- NaU2Hf4P7 in P-6m2: r2SCAN mean atomic volume 20.1 Å³ per atom
- Br8Cl16Cs7LiPt4 in P-4m2: HSEsol mean atomic volume 30.9 Å³ per atom
- MgF2 in Pnma: r2SCAN+rVV10 mean atomic volume 11.2 Å³ per atom; vs measured: MgF2 (P42/mnm): volume 10.88 Å³/atom (diffraction)
- AgCuS3Si in Cc: HSE06 mean atomic volume 19.5 Å³ per atom